Calculated properties

| Crystal | Symmetry | System | experiment | Method | Remark | Result |
|---|---|---|---|---|---|---|
| Au$_2$BiCu$_2$Sn | I4mm | - | - | DFT (r2SCAN) | - | unit-cell edge length a 4.249 Å; lattice constant c 12.75 Å; density ρ 12.25 g/cm3; mean nearest-neighbour (NN) spacing 2.696 Å; shortest interatomic distance d$_{min}$ 2.608 Å |
| AlFeMnMoV | R3m | - | - | DFT (r2SCAN) | - | unit-cell edge length a 4.077 Å; lattice constant c 12.95 Å; density ρ 7.606 g/cm3; mean nearest-neighbour (NN) spacing 2.473 Å; shortest interatomic distance d$_{min}$ 2.455 Å |
| lacunar spinel GaNb$_4$S$_8$ | - | - | a = 10.02 Å (X-ray diffraction) | DFT-PBEsol | - | unit-cell edge length a 9.914 Å |
| chalcopyrite copper gallium sulfide | I-42d | Rh atom occupying a Cu lattice site, 1 in 8 | - | DFT (r2SCAN) | - | unit-cell edge length a 5.350 Å; lattice constant c 10.47 Å; mean dopant–neighbour distance over the 4 closest atoms 2.350 Å; ΔV$_{atom}$/V$_{atom}$ 0.795 % |
| Co$_3$Pt$_5$ | Cmmm | - | - | DFT (r2SCAN) | - | unit-cell edge length a 7.615 Å; unit cell dimension b 7.708 Å; lattice constant c 3.818 Å |
| Ge$_2$Sb$_2$SeTe$_4$ | Cm | Pb atom occupying a Sb lattice site (next to 2 Se and 4 Te), 1 in 8 | - | DFT (r2SCAN) | - | unit-cell edge length a 13.49 Å; unit cell dimension b 5.975 Å; lattice constant c 9.503 Å; mean dopant–neighbour distance over the 6 closest atoms 3.169 Å; ΔV$_{atom}$/V$_{atom}$ 1.014 % |
| SiSn | I-4m2 | Ge atom occupying a Sn lattice site (next to 4 Sn), 20% Ge | - | DFT (r2SCAN) | - | unit-cell edge length a 4.181 Å; lattice constant c 29.67 Å; mean dopant–neighbour distance over the 4 closest atoms 2.617 Å; ΔV$_{atom}$/V$_{atom}$ -4.189 % |
| TaMn4Rh | F-43m | Ti substituting for Mn, 1 in 16 | - | DFT (r2SCAN) | - | unit-cell edge length a 6.676 Å; mean dopant–neighbour distance over the 6 closest atoms 2.431 Å; ΔV$_{atom}$/V$_{atom}$ 1.861 % |
| WCrFeAl | F-43m | - | - | DFT-PBEsol | - | unit-cell edge length a 5.862 Å |
| Nb$_3$Pt$_2$Ta$_3$ | R32 | - | - | DFT (r2SCAN) | - | unit-cell edge length a 7.304 Å; lattice constant c 8.964 Å |
| delafossite CoO$_2$Pd | - | C atom occupying an O lattice site, 1 in 14 | - | DFT (r2SCAN) | - | unit-cell edge length a 2.821 Å; lattice constant c 17.85 Å; mean dopant–neighbour distance over the 4 closest atoms 1.880 Å; ΔV$_{atom}$/V$_{atom}$ 0.183 % |
| Ba$_4$Hf$_3$O$_{10}$ | I4/mmm | Sr atom occupying a Ba lattice site (9-fold site), 1 in 8 | - | hybrid DFT (HSE06) | - | unit-cell edge length a 4.150 Å; lattice constant c 29.86 Å; mean dopant–neighbour distance over the 9 closest atoms 2.826 Å; ΔV$_{atom}$/V$_{atom}$ -0.888 % |
| V5MoFe2 | I4/mmm | - | - | DFT (r2SCAN) | - | unit-cell edge length a 5.865 Å; lattice constant c 5.848 Å |
| CoRu$_2$Sc$_3$ | C2/m | Fe atom occupying a Ru lattice site, 1 in 8 | - | DFT (r2SCAN) | doubtful: the cells may be in different spin or electronic states, so their differences needn't come from the stated change | unit-cell edge length a 4.507 Å; unit cell dimension b 13.49 Å; lattice constant c 3.192 Å; mean dopant–neighbour distance over the 8 closest atoms 2.839 Å; ΔV$_{atom}$/V$_{atom}$ 1.979 % |
| Br$_2$Se$_2$Zr | P-1 | - | - | r2SCAN+D3(BJ) | - | unit-cell edge length a 6.799 Å; unit cell dimension b 7.091 Å; lattice constant c 7.333 Å |
| Ba$_3$O$_6$Sb | R-3 | Bi atom occupying a Sb lattice site, 1 in 4 | - | DFT (r2SCAN) | - | unit-cell edge length a 6.416 Å; lattice constant c 14.93 Å; mean dopant–neighbour distance over the 6 closest atoms 2.099 Å; ΔV$_{atom}$/V$_{atom}$ 1.307 % |
| iron disilicide (FeSi$_2$) | P4/mmm | - | a = 2.69, c = 5.08 Å (ferdisilicite, tetragonal) | DFT (r2SCAN) | - | unit-cell edge length a 2.678 Å; lattice constant c 5.110 Å |
| InNi$_4$U | F-43m | Ge atom occupying an In lattice site, 1 in 4 | - | DFT-PBEsol | - | unit-cell edge length a 6.897 Å; mean dopant–neighbour distance over the 16 closest atoms 2.870 Å; ΔV$_{atom}$/V$_{atom}$ -1.071 % |
| RuCo5Al6 | C2/m | Ni substituting for Co (site 1 of 3), 1 in 15 | - | DFT (r2SCAN) | - | unit-cell edge length a 4.042 Å; unit cell dimension b 12.13 Å; lattice constant c 5.705 Å; mean dopant–neighbour distance over the 8 closest atoms 2.493 Å; ΔV$_{atom}$/V$_{atom}$ 0.187 % |
| magnesium orthosilicate (Mg$_2$SiO$_4$) | Cmc2$_1$ | Zr atom occupying a Mg lattice site (4-fold site), 1 in 12 | - | DFT (r2SCAN) | - | unit-cell edge length a 2.789 Å; unit cell dimension b 9.511 Å; lattice constant c 9.446 Å; mean dopant–neighbour distance over the 4 closest atoms 2.247 Å; ΔV$_{atom}$/V$_{atom}$ 3.213 % |
| bismuth selenoiodide (BiSeI) | P2$_1$/m | Sn atom occupying a Bi lattice site, 12.5% Sn | - | r2SCAN+D3(BJ) | - | unit-cell edge length a 6.794 Å; unit cell dimension b 4.205 Å; lattice constant c 7.492 Å; mean dopant–neighbour distance over the 3 closest atoms 2.767 Å; ΔV$_{atom}$/V$_{atom}$ -1.178 % |
| CoF$_6$Hf | R-3 | - | - | DFT-PBEsol | - | unit-cell edge length a 5.681 Å; lattice constant c 13.78 Å |
| InLiO$_6$Si$_2$ clinopyroxene | - | Sb atom occupying a Si lattice site, 1 in 8 | - | DFT-PBEsol | - | unit-cell edge length a 9.903 Å; unit cell dimension b 8.993 Å; lattice constant c 5.583 Å; mean dopant–neighbour distance over the 4 closest atoms 1.973 Å; ΔV$_{atom}$/V$_{atom}$ 2.343 % |
| Ge$_3$Sn$_2$Te$_5$ | R3m | Bi atom occupying a Ge lattice site (site 3 of 3), 16.7% Bi | - | r2SCAN+rVV10 | - | unit-cell edge length a 4.255 Å; lattice constant c 56.40 Å; mean dopant–neighbour distance over the 3 closest atoms 3.121 Å; ΔV$_{atom}$/V$_{atom}$ 1.405 % |